Calculated properties

formula  symmetry  case  functional  remark  result  lab value
Sc₂AuGa₃  P3m1, #156  (112̄0) surface plane, t_film = 10.8 Å  HSE  -  DOS near E_F (about ±0.2 eV) 0.372 states/eV per atom  -
Mo₂AlC  R3m, #160  (112̄0) surface plane, t_film = 4.5 Å  HISS  -  DOS near E_F (about ±0.2 eV) 0.338 states/eV per atom  -
Nb₄GaGe  P4/mcc, #124  (101) surface plane, t_film = 8.0 Å  GGA-PBEsol  -  DOS near E_F (about ±0.2 eV) 0.866 states/eV per atom  -
BaPd₂Ga  R3̄m, #166  (112̄0) surface plane, t_film = 6.6 Å  HSEsol+SOC  -  DOS near E_F (about ±0.2 eV) 0.392 states/eV per atom  -
Pd₈Te  -  (110) film, ≈12-Å-thick layer  HSE  -  DOS near E_F (about ±0.2 eV) 0.678 states/eV per atom  -
Ti₄CuBi₂  I4/mcm, #140  (101) surface plane, t_film = 6.5 Å  HSE  -  DOS near E_F (about ±0.2 eV) 0.588 states/eV per atom  -
Sr₂Au₃Ga₆  P6̄2m, #189  (101̄0) surface plane, t_film = 6.8 Å  r2SCAN+rVV10  -  DOS near E_F (about ±0.2 eV) 0.385 states/eV per atom  -
YScRhPt  P4mm, #99  -  EV93  doubtful  DOS near E_F (about ±0.2 eV) 0.489 states/eV per atom; average Fermi velocity 5.643 10⁵ m/s  -
YPd2Si  P63/mmc  (10-10) surface, 3.7 Å film  GGA-PBEsol  -  DOS near E_F (about ±0.2 eV) 0.698 states/eV per atom  -
rock-salt plutonium monobismuthide  -  -  BEEF-vdW  not the ground state  DOS near E_F (about ±0.2 eV) 3.157 states/eV per atom; average Fermi velocity 0.972 10⁵ m/s; spin polarisation in the vicinity of the Fermi level 90.97 %; largest local magnetic moment (spin contribution) 5.155 μ_B  ordered moment 0.5 μB (for Pu)
La₃IrNi₂Sn₃  P6̄2m, #189  (101̄0) surface plane, t_film = 19.2 Å  GGA-PBEsol  -  DOS near E_F (about ±0.2 eV) 0.518 states/eV per atom  -
Ca₃Zn  Pnma, #62  (100) surface plane, t_film = 11.8 Å  r²SCAN  -  DOS near E_F (about ±0.2 eV) 1.033 states/eV per atom  -
HfTiCu  I4mm, #107  (110) surface plane, t_film = 4.3 Å  r2SCAN+D3(BJ)+SOC  -  DOS near E_F (about ±0.2 eV) 1.528 states/eV per atom  -
Co₃PtNi₂  I4₁/amd, #141  (001) surface plane, t_film = 5.3 Å  LDA+SOC  -  DOS near E_F (about ±0.2 eV) 1.802 states/eV per atom; largest local magnetic moment (spin contribution) 1.814 μ_B; highest atom-resolved orbital moment m_L in absolute value 0.100 μ_B  -
Sc3PdGa2  P4/mmm  -  GGA-PBEsol  -  DOS near E_F (about ±0.2 eV) 0.457 states/eV per atom; polycrystalline shear modulus in the Voigt-Reuss-Hill approximation 39.34 GPa; modulus of elasticity (Hill average) 103.9 GPa; C11 123.2 GPa; C12 87.50 GPa; C13 82.31 GPa  -
VMoRu  P4/nmm, #129  (100) surface plane, t_film = 4.5 Å  BEEF-vdW  doubtful  DOS near E_F (about ±0.2 eV) 1.403 states/eV per atom  -